tetragonal Ba<sub>5</sub>Ge<sub>3</sub>H (I4/mcm) by PBE => average volume per atom 33.8 Å3/atom
SiGe (Cm), +1% biaxial strain in the (001) plane by GFN1-xTB (tight binding) => average volume per atom 23.4 Å3/atom
MgZn3S4 (P3m1), +0.75% biaxial strain in the (0001) plane by PBE => average volume per atom 21.5 Å3/atom
orthorhombic Ni<sub>2</sub>CoFe<sub>3</sub>B<sub>6</sub> (Amm2) by PBE => average volume per atom 7.9 Å3/atom
monoclinic ordered Mg<sub>0.5</sub>Zn<sub>0.5</sub>O (Cm) by r2SCAN => average volume per atom 11.8 Å3/atom
tetragonal W<sub>2</sub>LaLiO<sub>8</sub> (I-4), -1% isotropic strain within the (001) plane by PBEsol => average volume per atom 13.0 Å3/atom
In2ScAlO6 (P4/mmm) by PBE => average volume per atom 11.9 Å3/atom
trigonal HfO<sub>2</sub> (P-3m1) by LDA => average volume per atom 13.4 Å3/atom; vs experiment: HfO2 (P21/c): volume = 11.53 Å³/atom (diffraction)
MoSSe (P63mc), +1.6% uniaxial strain along [1-100] by PET-OMat-S+D3(BJ) (machine-learned potential) => average volume per atom 18.7 Å3/atom
graphite (C) (P6<sub>3</sub>/mmc), +2% isotropic strain within the (0001) plane by r²SCAN+rVV10 => average volume per atom 9.1 Å3/atom; vs experiment: unstrained C (P63/mmc): volume = 8.82 Å³/atom (diffraction)
TaW3S8 (Pmm2), -3% biaxial strain in the (010) plane by GFN1-xTB (tight binding) => average volume per atom 16.0 Å3/atom
orthorhombic Al<sub>8</sub>Cu<sub>3</sub>Pt (C222) by PET-OMAD-S (machine-learned potential) => average volume per atom 14.9 Å3/atom
Ge2In2STe4 (Cm) by PBEsol => average volume per atom 27.2 Å3/atom
marcasite-type OsP<sub>2</sub> (Pnnm) by r2SCAN => average volume per atom 14.8 Å3/atom; vs experiment: volume = 14.64 Å³/atom (diffraction)
SnSi3CGe3 (Pmm2), -3.6% biaxial strain in the (001) plane by GFN1-xTB (tight binding) => average volume per atom 19.4 Å3/atom
trigonal Ru<sub>5</sub>Pt (P-3m1) by MACE-MPA-0 (machine-learned potential) => average volume per atom 14.3 Å3/atom